In$_{2}$MgS$_{2}$Se$_{2}$ in P1 | PBEsol | polycrystalline longitudinal sound velocity 3.394 km s⁻¹ | transverse sound velocity v$_{t}$ of the polycrystalline aggregate 1.883 km s⁻¹ | Debye temperature Θ$_{D}$ from the average sound velocity 209.8 K
Ga$_{6}$InP$_{7}$ in R3m, pressurized to 4 GPa | GFN1-xTB (tight binding) | volume 21.7 Å³ per atom
PbGe3 in I-42d | LDA | calculated electronic band gap 0.00 eV
RhPdZnAl in P4mm, -1.5% uniaxial strain along [110] | PBEsol | density of states within about 0.2 eV of the Fermi energy 0.346 states/eV per atom | average band velocity magnitude at E$_{F}$ 5.578 10⁵ m/s | strain energy 2.124 meV/atom | uniaxial stress (+ tensile, − compressive) -2.672 GPa
Cu$_{2}$GeMgSe$_{4}$ in I$\bar{4}$2m | HSE06 | volume 22.8 Å³ per atom
HgLi$_{2}$Te$_{2}$ in I4/mmm | GW (G0W0@PBEsol) | strong optical absorption onset E$_{onset}$ at 10 μm⁻¹ 3.150 eV | R(589 nm) 21.66 % | real part of the complex refractive index at 589 nm 2.734 | imaginary refractive index (589 nm) 0.130 | real part of the complex refractive index at 193 nm 1.936 | imaginary refractive index (193 nm) 2.135
Cl$_{4}$CsGeRb in I4mm, ε_[110] = -1%, uniaxial | HSE06 (remark: without LO-TO splitting) | highest-frequency Γ mode without LO–TO splitting 210 cm⁻¹
double perovskite strontium aluminum niobate, uniaxially strained by +4.5% along [111], zero transverse strain | PBEsol | lowest zone-center optical phonon frequency (negative if imaginary) -41.71 cm⁻¹ | orientationally averaged electronic relative permittivity ε$_{r}$,∞ 4.654 | zero-frequency electronic refractive index (directional average) 2.157 | refractive index difference n$_{e}$ − n$_{o}$ 0.026
BaCuInSn$_{2}$ in Imm2 | PBEsol | bulk modulus K 54 GPa
LN-type zinc metastannate, under biaxial strain of +1% in the (11$\bar{2}$0) plane | r2SCAN | strain perpendicular to the (11$\bar{2}$0) plane -0.848 %
Nb2Ir3 in Immm | r2SCAN (remark: without LO-TO splitting) | highest-frequency Γ mode without LO–TO splitting 236 cm⁻¹
FeAuNi in I4mm | PET-OMat-S (machine-learned potential) | formation energy from the elements 0.06 eV per atom
CuTi$_{3}$Zn$_{2}$ in P4/mmm | r2SCAN | density of states within about 0.2 eV of the Fermi energy 0.644 states/eV per atom | spin polarisation in the vicinity of the Fermi level 5.93 % | highest spin magnetic moment among all atomic sites 0.801 μ_B
AlB$_{3}$Ga$_{2}$N$_{2}$P$_{4}$ in Cm, under biaxial strain of -0.75% in the (001) plane | PBEsol (remark: without LO-TO splitting) | highest-frequency Γ mode without LO–TO splitting 929 cm⁻¹
Bi$_{6}$Ca$_{4}$O$_{13}$ in Amm2 | PBEsol | formation energy from the elements -1.89 eV per atom
F$_{6}$GaV in R$\bar{3}$, under biaxial strain of +2.25% in the (0001) plane | HSE06 (remark: doubtful: two programs disagree under PBEsol) | cell parameter along the c axis 13.10 Å | average nearest-neighbor distance ⟨d$_{NN}$⟩ 1.899 Å | minimum first-shell distance around F 1.893 Å
Ge$_{2}$NbV$_{2}$W in P4mm | HSE06 | lowest zone-center optical phonon frequency (negative if imaginary) 89.74 cm⁻¹
Cs2AlH5 in P4/mmm | GW (G0W0@r²SCAN) | calculated direct band gap 4.837 eV
CaF$_{6}$VZn in P312, in the unit cell of SrVZnF$_{6}$ | PBEsol+DMFT | largest long-lived d-shell local moment in the paramagnetic state 2.990 μ_B | largest instantaneous d-shell magnetic moment 3.017 μ_B
V3Al in P4/mmm, -2.4% biaxial strain in the (100) plane | WC (remark: without LO-TO splitting) | highest-frequency Γ mode without LO–TO splitting 351 cm⁻¹
Au3Ga3S3Te2Se in P31m | rVV10 | bulk modulus K 34 GPa
AgAl$_{2}$BrO$_{3}$ in Cm | r2SCAN | calculated density 4.555 g/cm^3 | average nearest-neighbor distance ⟨d$_{NN}$⟩ 1.922 Å | a 10.67 Å | length of lattice vector b 3.143 Å | cell parameter along the c axis 6.365 Å | lattice parameter β (conventional cell) 98.44 °
BaSn$_{2}$Te$_{4}$Tl$_{2}$ in C2/m, ε_[010] = -3%, uniaxial | LDA | calculated electronic band gap 0.24 eV
Sc$_{2}$ZnZr in P4/mmm | rev-vdW-DF2 | volume 20.9 Å³ per atom
As$_{3}$Ga$_{4}$N in Cm | PBEsol | density of states within about 0.4 eV of the Fermi energy 0.077 states/eV per atom
Ga$_{3}$RhSr in I4mm | PBEsol | density of states within about 0.2 eV of the Fermi energy 0.526 states/eV per atom | Voigt–Reuss–Hill shear modulus 29.42 GPa | polycrystalline Young's modulus (Hill) 77.94 GPa | stiffness matrix element C11 112.1 GPa | stiffness matrix element C12 34.84 GPa | stiffness matrix element C13 65.69 GPa
Heusler VNi2Sn in Fm-3m | PBEsol | formation energy from the elements -0.15 eV per atom
ordered Cs$_{0.5}$Rb$_{1.5}$FeO$_{2}$ in Amm2 | PBEsol | formation energy from the elements -1.09 eV per atom
LaGa2Sb in P4/mmm | HSE12s | calculated electronic band gap 0.00 eV
Cu$_{4}$Ni in C2/m | PBEsol | volume 11.1 Å³ per atom
BaBiNa in F$\bar{4}$3m | PBEsol | volume 41.7 Å³ per atom; vs observed: BaBiNa (P-62m): volume = 36.16 Å³/atom (diffraction)
SnGe in P3m1, at 3 GPa | PET-OMat-S (machine-learned potential) | volume 28.5 Å³ per atom